DFT results

TiIr(010) surface (Cmcm), 4.1 Å film by r²SCAN (remark: doubtful: the cells may differ in a second way, such as a distortion that only some of them made, so their differences needn't come from the stated change) -> surface energy per unit area 2.35 J/m²
CsNaHgTe2 (I-4m2), (100) surface, 9.5 Å film by MGGAC -> electron affinity (EA) 3.17 eV
MoCo3Al2(110) surface (P4/mmm), 7.7 Å film by r2SCAN-L (remark: doubtful: it includes the strain energy of another functional's geometry) -> surface energy per unit area 2.52 J/m²
La4PtPd3 (Pmm2), neutral Pd-on-Pt antisite, 32-atom cell by r²SCAN -> mean outward relaxation of the nearest neighbours around the defect 0.019 angstrom, maximum host-atom displacement 0.039 angstrom
AgCrP2S6 (P2/c) by HSE (remark: not the ground state) -> calculated bandgap 2.05 eV; vs experimental value: optical gap = 1.32 eV (300 K, absorption onset from transmission and reflection)
Mg2YNi(110) surface (Cmcm), 11.1 Å film by SevenNet-l3i5 (machine-learned potential) -> surface energy per unit area 0.86 J/m²
Zr4N3 (R3m), neutral N vacancy (site 3 of 3), 28-atom cell by LDA -> DOS within ~0.4 eV of EF 0.504 states/eV per atom
Lu2SnCl2 (P-3m1), isolated sheet, 1 layer by r²SCAN -> DOS within ~0.2 eV of EF 0.190 states/eV per atom
Ni5GeAs2, thin film exposing the (001) face, about 11 Å thick (on the ordered crystal's own axes), with P for the outermost As by r²SCAN -> calculated bandgap 0.00 eV
MoReS4, isolated sheet by GGA-PBEsol -> calculated widest DOS gap near the Fermi level EF 0.702 eV, calculated energy gap between occupied and unoccupied states 0.290 eV
Zr3Ta2C5 (C2/m) by r²SCAN -> DOS within ~0.4 eV of EF 0.245 states/eV per atom
HfAuAl(11-20) surface (P-6m2), 11.0 Å film by PET-OMat-S (machine-learned potential) -> surface energy per unit area 1.57 J/m²
Ta8Ag(110) surface (I4/mmm), 13.6 Å film by EAM (force field) -> surface energy per unit area 2.16 J/m²
La2Cu9Mn3As7 (P-6), Ba substituting for La (18-fold site), 1 in 4 by GGA-PBEsol (remark: not the ground state) -> DOS within ~0.4 eV of EF 0.380 states/eV per atom, spin polarization around the Fermi energy -10.83 %, net μ_spin per cell 24.55 μB, largest local magnetic moment (spin contribution) 3.686 μB
NpOs2Si2 (I4/mmm), Cu substituting for Os, 1 in 10 by MACE-MPA-0 (machine-learned potential) -> ΔE_sub 0.80 eV
TaNb7AsP7 (P2), neutral As-on-P antisite (site 3 of 5), 32-atom cell by HSE03 -> DOS within ~0.4 eV of EF 0.172 states/eV per atom
Pt3SeS5 (Cm), isolated sheet, 2 layers by N12-SX (remark: doubtful) -> electron affinity (EA) 3.90 eV
Ti4MoN4 (I4/m) by r2SCAN+SOC -> DOS within ~0.2 eV of EF 0.295 states/eV per atom
Mg2GeO4 (Pbam) by rigid-ion Morse (force field) -> V/N 9.9 Å^3/atom; vs experimental value: Mg2GeO4 (Fd-3m): volume = 10.01 Å³/atom (diffraction)
Ni6SnTe2 (I4mm), (100) surface, 3.7 Å film by HSE -> calculated bandgap 0.00 eV
MgCoNi2C (P4/mmm) by mBEEF -> DOS within ~0.4 eV of EF 0.607 states/eV per atom
ZrCr3Mo3P4 (P-6m2) by r²SCAN -> DOS within ~0.4 eV of EF 0.575 states/eV per atom, spin polarization around the Fermi energy 4.18 %, largest local magnetic moment (spin contribution) 2.914 μB
Sc2InN(10-10) surface (P63/mmc), 14.0 Å film by r2SCAN+SOC (remark: doubtful: it includes the strain energy of another functional's geometry) -> surface energy per unit area 1.76 J/m²
Mg7ZnO8 (Cm), neutral O interstitial, 32-atom cell by LDA -> calculated widest DOS gap near the Fermi level EF 2.402 eV, calculated energy gap between occupied and unoccupied states 2.402 eV
ScAlNb2O8 (Cm), neutral Nb vacancy (5-fold site), 36-atom cell by GGA-PBEsol (remark: doubtful: the cell isn't fully relaxed) -> net μ_spin per cell 5 μB, largest local magnetic moment (spin contribution) 1.424 μB
Nb5GaSn2 (C2/c) by GGA-PBEsol (remark: doubtful: it relaxed to a cell whose proportions differ from the given one's by over 8%) -> heat of formation -0.31 eV/atom
VSn2NbS8 (P2/m), Te substituting for S (site 2 of 4), 1 in 16 by MS-B86bl -> DOS within ~0.4 eV of EF 0.182 states/eV per atom, spin polarization around the Fermi energy 63.60 %, net μ_spin per cell 3.974 μB, largest local magnetic moment (spin contribution) 1.710 μB
TiZn3, thin film exposing the (0001) face, about 8 Å thick, with Cd for the outermost Zn by GGA-PBEsol -> work function Φ 4.21 eV
RuCu3Al8 (Pm-3m), neutral Al vacancy, 24-atom cell, from the pure elements by BEEF-vdW (remark: doubtful: it includes the strain energy of another functional's geometry) -> formation energy E_f 1.89 eV
Li2ZnGeS4 (Pc), Sn substituting for Ge, 1 in 4 by HSE -> calculated widest DOS gap near the Fermi level EF 3.824 eV, calculated energy gap between occupied and unoccupied states 3.824 eV; vs experimental value: undoped Li2ZnGeS4 (β, monoclinic, Pc): band gap = 3.49 eV
Ir2CoZn (P4mm), (110) surface, 3.8 Å film by HSEsol (remark: doubtful) -> work function Φ 4.82 eV
HfNbPtS6 (P3m1), neutral interstitial Li, 36-atom cell, from the pure elements by LDA (remark: doubtful: it includes the strain energy of another functional's geometry) -> formation energy E_f -2.16 eV